Simulation summary

Q: What does HSE06@PBE give for cubic perovskite strontium hafnium oxide?
A: The computed E_g^dir is 5.858 eV.
In the lab, SrHfO3 (Pnma) shows a band gap of 6.1 eV (film, spectroscopic ellipsometry).

Task: estimate the vdW-DF result for WMoSTe3 (space group P3m1) (-2% uniaxial strain along [1-100]).
Answer: computed E_g^dir 0.661 eV

Task: estimate the HSE06@PBE result for a sheet of HfSe2 (+0.8% biaxial strain in its plane).
Answer: computed E_g^dir 2.434 eV

Task: estimate the LDA result for monoclinic caustic soda (space group P2₁/m) (+1.6% uniaxial strain along [001]).
Answer: computed E_g^dir 2.554 eV